## GaP
PET-OMat-S (machine-learned potential) results
κl,avg (300 K): 94.81 W m-1 K-1
average lattice thermal conductivity of the isotopically pure crystal at 300 K: 104.3 W m-1 K-1
experiment: thermal conductivity 0.77 W/(cm K) (cubic, 300 K)

## tetragonal TiH₂
LDA results
ρλ product along [001]: 14.38 10⁻¹⁶ Ω m²

## ZnSe
PBEsol results
CBM effective mass: 0.09 m_e
experiment: electron mass 0.14 m_e (298 K)

## beta-CoAl, (001) biaxial strain, ε = +1.6%
PBEsol results
electron-phonon resistivity at 300 K: 4.3 μΩ cm
experiment: unstrained CoAl (Pm-3m): resistivity 14 μΩ cm (295 K)

## TiO (space group P6₃/mmc)
PBEsol results
elastic tensor component C13: 117.6 GPa
elastic tensor component C33: 618.5 GPa
elastic tensor component C44: 216.9 GPa
Poisson's ratio (Voigt–Reuss–Hill average): 0.213
polycrystalline longitudinal sound velocity: 9.265 km/s
transverse sound velocity vt of the polycrystalline aggregate: 5.593 km/s

## Ti₂NbC₂N (space group I4mm)
PBEsol results
elastic tensor component C33: 618.3 GPa
elastic tensor component C44: 182.3 GPa
direction-averaged Drude plasma frequency: 6.029 eV
basal-plane Drude plasma energy ħω_p: 6.123 eV
free-carrier plasma energy in the c direction: 5.836 eV
directionally averaged resistivity–mean free path product: 8.675 10⁻¹⁶ Ω m²

## TiNbH₄ (space group P4/mmm)
MS2 results
density of states N(E) averaged over approximately EF ± 0.4 eV: 0.405 states/eV per atom
alloy formation enthalpy from the Fm3̄m parent compounds TiH₂ and NbH₂: 0.724 meV atom⁻¹

## zinc-blende InP (space group F-43m)
RPBE results
hole effective mass mh* harmonically averaged over directions: 0.091 m_e
experiment: hole mass 0.6 m_e (zincblende)

## BePd₂ (space group I4/mmm)
PET-OMAD-S (machine-learned potential) results
bulk modulus B: 184 GPa

## rock-salt SrSe (space group Fm-3m), at 6 GPa
PBEsol results
κl,avg (300 K): 28.29 W m-1 K-1
average lattice thermal conductivity of the isotopically pure crystal at 300 K: 30.42 W m-1 K-1

## TiTa₂NbC₄ (space group I4̄m2)
r²SCAN+SOC results
density of states N(E) averaged over approximately EF ± 0.2 eV: 0.306 states/eV per atom

## rutile SnO2 (space group P42/mnm), +1.5% biaxial strain in the (001) plane
PBE+D3(BJ) results
V/N: 12.6 A^3/atom
experiment: unstrained SnO2 (P42/mnm): volume 11.92 Å³/atom (diffraction)

## C (space group Fd3̄m), +1.6% equibiaxial strain in (001), other strain components zero
PBEsol results
average nearest-neighbour interatomic distance: 1.554 Å
distance from carbon to the closest atom in its first coordination shell: 1.554 Å
longest C–neighbour distance in the first coordination sphere: 1.554 Å

## antifluorite Na₂Se, at a pressure of 2 GPa
PET-OMat-S (machine-learned potential) results
κl,avg (300 K): 5.639 W m-1 K-1
average lattice thermal conductivity of the isotopically pure crystal at 300 K: 5.715 W m-1 K-1

## HfTa₂C₃ (space group P3̄m1)
r2SCAN results
lowest optical phonon frequency at Γ (imaginary shown as negative): 101.2 cm⁻¹
ab-plane electron-phonon resistivity at 300 K: 20.76 μΩ cm
phonon resistivity ρph parallel to c at T = 300 K: 21.09 μΩ cm
electron-phonon mass enhancement parameter λ: 0.660
mean free path le of conduction electrons at 300 K: 5.492 nm

## Au₂BiSn (space group P6̄m2)
PBE results
remark: without LO-TO splitting
highest-frequency Γ mode without LO–TO splitting: 146 cm⁻¹

## Y₂C (space group R3̄m), uniaxially strained by +1.5% along [0001]
r2SCAN results
V/N: 23.4 A^3/atom
experiment: unstrained Y2C (R-3m): volume 22.71 Å³/atom (diffraction)

## ordered Ta₀.₇₅Nb₀.₂₅C (space group I4/mmm)
PBEsol results
computed bandgap: 0.00 eV

## rock-salt KF
HSE06@PBE results
computed bandgap: 8.44 eV
experiment: band gap 10.9 eV (rocksalt, 80 K, direct, Γ15(3/2)-Γ1 interband threshold, optical absorption)

## Sc₂InN₃ (space group I4/mmm), (001) biaxial strain, ε = +1.5%
r²SCAN+rVV10 results
computed bandgap: 0.96 eV

## K₄H₃Br (space group Pm3̄m)
PBEsol results
transverse sound velocity vt of the polycrystalline aggregate: 2.318 km/s
θD^el: 252.4 K

## CaF₂ (space group Fm3̄m), (001) biaxial strain, ε = -1%
PBEsol results
lowest optical phonon frequency at Γ (imaginary shown as negative): 262.5 cm⁻¹
κl,avg (300 K): 10.62 W m-1 K-1
in-plane (⊥ c) lattice thermal conductivity at 300 K: 10.66 W m-1 K-1
c-axis lattice thermal conductivity at 300 K: 10.55 W m-1 K-1
average lattice thermal conductivity of the isotopically pure crystal at 300 K: 10.68 W m-1 K-1
experiment: unstrained CaF2 (Fm-3m): thermal conductivity 10 W/(m K) (300 K), thermal conductivity 10 W/(m K) (295 K)

## zinc-blende AlN
PET-MAD-S 1.6 (machine-learned potential) results
V/N: 10.4 A^3/atom
experiment: AlN (P63mc): volume 10.43 Å³/atom (diffraction)

## BN (space group P6̄m2), at a pressure of 1.5 GPa
rev-vdW-DF2 results
Voigt–Reuss–Hill shear modulus: 101.6 GPa
Young's modulus (Voigt–Reuss–Hill average): 249.3 GPa
elastic tensor component C11: 919.5 GPa
elastic tensor component C12: 212.6 GPa
elastic tensor component C13: 0.94 GPa
experiment: BN (cubic, F-43m) at ambient pressure: shear modulus 409 GPa; BN (hexagonal, P63/mmc) at ambient pressure: Young's modulus 35 GPa (ceramic, hot-pressed, perpendicular direction)

## LaRuGa (space group P4/nmm)
PBEsol results
bulk modulus B: 66 GPa

## cubic Rb₂S, (001) biaxial strain, ε = +1.6%
PBE+D3(BJ) results
remark: doubtful
hole effective mass mh* harmonically averaged over directions: 2.942 m_e

## AgCuSn2 (space group P-3m1)
r2SCAN results
bulk modulus B: 74 GPa

## B2 ZrRu (space group Pm-3m), -3% biaxial strain in the (001) plane
PBE results
density of states N(E) averaged over approximately EF ± 0.2 eV: 0.355 states/eV per atom
direction-averaged Drude plasma frequency: 5.135 eV
basal-plane Drude plasma energy ħω_p: 5.197 eV
free-carrier plasma energy in the c direction: 5.008 eV
directionally averaged resistivity–mean free path product: 13.62 10⁻¹⁶ Ω m²
ρλ figure of merit for basal-plane transport: 14.41 10⁻¹⁶ Ω m²

## zinc-blende AlP
PET-OMAD-S (machine-learned potential) results
V/N: 20.5 A^3/atom

## wurtzite BeO (space group P63mc), -1.5% biaxial strain in the (0001) plane
PBE results
V/N: 6.8 A^3/atom
experiment: unstrained BeO (P63mc): volume 6.90 Å³/atom (diffraction)

## half-Heusler TiPtGe (space group F-43m), at 12 GPa
HSE06 results
computed smallest valence-to-conduction band gap at the same k-point: 2.801 eV

## TiRu₂Ta (space group P4/mmm)
r2SCAN results
θD^el: 374.9 K